mercury(II) sulfide (HgS) [Pmmn, No. 59] was studied in HSE06, where its calculated band gap equals 0.75 eV. Experimentally, HgS (P3221) has a band gap of 2.0 eV.
SrPbSn2O6 [I-42m] was studied in optB88-vdW, where its calculated band gap equals 1.06 eV.
Within HSE06, Ga4Al2As5P [C222, No. 21] is found to have a calculated band gap of 1.99 eV.
A 2D sheet of scandium(III) iodide (ScI3) [R-3, No. 148] (2 layers) was studied in r2SCAN+D3(BJ), where its calculated band gap equals 2.43 eV.
The (100) surface plane of hafnium germanate (HfGeO4) [P4/nbm, No. 125] (12.7 Å film) was studied in r2SCAN+D3(BJ)-ATM, where its calculated band gap equals 4.30 eV.
A film, in (111) orientation, of ordered Mg2Si0.25Sn0.75 (about 12 Å thick, with Hg for the outermost Mg) was studied in HLE16, where its calculated band gap equals 0.00 eV.
A film, in (100) orientation, of YMnPdSi2 (about 8 Å thick, with Fe for the outermost Mn) was studied in HSE06, where its calculated band gap equals 0.00 eV.
Within HSE06, the (100) NbCoGe surface [Pnma, No. 62] (9.4 Å film) is found to have a calculated band gap of 0.00 eV.
HfZrMoSi2 [Cmmm] was studied in HSE06, where its calculated band gap equals 0.00 eV.
A film, in (001) orientation, of Pt6Ni2Al (about 8 Å thick (on the ordered crystal's own axes)) was studied in GGA-PBEsol, where its calculated band gap equals 0.00 eV.
Within WC, the (100) Au2Cu surface [Pnma, No. 62] (8.3 Å film) is found to have a calculated band gap of 0.00 eV.
the (100) Cs4RuO4 surface [I4/m, No. 87] (12.8 Å film) was studied in HISS (remark: not the ground state), where its calculated band gap equals 2.18 eV.
Within HISS, the (11-20) surface of Fe3Co2Ni [P3m1] (4.9 Å film) (remark: not the ground state) is found to have a calculated band gap of 0.00 eV.
Within HISS, the (001) NaCl-type thorium nitride surface (7.7 Å film) is found to have a calculated band gap of 0.00 eV.
Ag8Sn3 [C2/m, No. 12] was studied in LDA, where its calculated band gap equals 0.00 eV.
LuPdAl [P-62m, No. 189] was studied in r²SCAN, where its calculated band gap equals 0.00 eV.
Within HSE06, chalcopyrite CuBSe2 [I-42d, No. 122] is found to have a calculated band gap of 2.41 eV.
Within HSE12, YScCO [C2/m, No. 12] is found to have a calculated band gap of 1.36 eV.
Within HISS, HfTiCu [P4/nmm, No. 129] is found to have a calculated band gap of 0.00 eV.
Within HSE06, the (101) CaLa2Pt2 surface [P4/mbm, No. 127] (14.4 Å film) is found to have a calculated band gap of 0.00 eV.
the (010) Zr3MoRu2Si3 surface [Amm2, No. 38] (17.7 Å film) was studied in GGA-PBEsol, where its calculated band gap equals 0.00 eV.
Within PBEsol+DMFT, the (100) Ni5Ge surface [Cmmm, No. 65] (5.3 Å film) is found to have a calculated band gap of 0.00 eV.
silver(I) selenate (Ag2SeO4) [Fddd, No. 70] was studied in HSE06, where its calculated band gap equals 2.39 eV.
Within r²SCAN, the (101) surface of AuGaSe2 [I-42m] (10.3 Å film) is found to have a calculated band gap of 1.97 eV.